DFT results

crystal, space group, functional, result, expt.
Ce1 P2 S7 Tl2, "P2₁/c, No. 14", vdW-DF3-opt2, spin moment of Ce 0.95 μB, -
hexagonal Ce₃Al, -, optB88-vdW, spin moment of Ce 0.64 μB, -
Ce1 Na1 P2 Se6, "P2₁/c, No. 14", BLYP, spin moment of Ce 1.01 μB, -
C15 Laves phase CeIr₂, -, OFR2, spin moment of Ce 0.00 μB, -
B2 Ce1 Co3, "P6/mmm, No. 191", r2SCAN+D3, spin moment of Ce 0.52 μB; spin moment of Co 0.70 μB, -
Ce1 Cl1 Mo1 O4, "Pc, No. 7", vdW-DF3-opt2, spin moment of Ce 0.64 μB; spin moment of Mo 0.02 μB, -
tetragonal CeC₂, -, vdW-DF2, spin moment of Ce 0.82 μB, "ordered moment = 1.74 μB (tetragonal, for Ce, 4.2 K)"
CeRhIn5, P4/mmm, r2SCAN, spin moment of Ce 0.96 μB, ordered moment = 0.75 μB (for Ce)
MgCu2-type CeAl₂, -, r2SCAN0, spin moment of Ce 1.06 μB, "ordered moment = 0.8 μB (for Ce, approximate amplitude of sinusoidally modulated moment (spin density wave))"
Ce1 Ru2 Si2, "I4/mmm, No. 139", HSE06, spin moment of Ce 0.97 μB, -
B8 Ce15 N25, "R3̄c, No. 167", HSE06+D3, spin moment of Ce 0.92 μB, -
CeSi, Pnma, LDA, spin moment of Ce 0.25 μB, -
Al3 Ce1 Ni2, "P6/mmm, No. 191", r2SCAN0, spin moment of Ce 0.99 μB, -
Ce1 Te3, "Cmcm, No. 63", rVV10, spin moment of Ce 0.81 μB, -
CeRhAs, Pnma, revPBE+D3, spin moment of Ce 0.00 μB, -